Benchmark for vacancy-ordered double perovskite Cs2HfI6

### Lattice constant a
| source | value | notes |
|---|---|---|
| measured | 11.609 Å | crystal structure determination |
| r2SCAN | 11.8 Å | calculated |
| HSE06 | 11.9 Å | calculated |
| PBEsol | 11.52 Å | calculated |
| PBE | 12 Å | calculated |

### Volume
| source | value | notes |
|---|---|---|
| measured | 43.46 Å³/atom | diffraction |
| MACE-MPA-0 (machine-learned potential) | 48.28 Å³/atom | calculated |
| vdW-DF-cx | 42.4 Å³/atom | calculated |
| PET-MAD-S 1.6+D3(BJ) (machine-learned potential) | 42.77 Å³/atom | calculated |
| HSE06 | 47.06 Å³/atom | calculated |
| PBEsol | 42.49 Å³/atom | calculated |
| HSE06+D3 | 41.4 Å³/atom | calculated |
| SevenNet-0+D3(BJ) (machine-learned potential) | 43.07 Å³/atom | calculated |
| HSEsol | 43.16 Å³/atom | calculated |
| PBE | 48.1 Å³/atom | calculated |
| r2SCAN | 45.63 Å³/atom | calculated |
| PW91 | 46.13 Å³/atom | calculated |
| RPBE | 56.44 Å³/atom | calculated |
| SevenNet-0 (machine-learned potential) | 47.9 Å³/atom | calculated |
| LDA | 39.54 Å³/atom | calculated |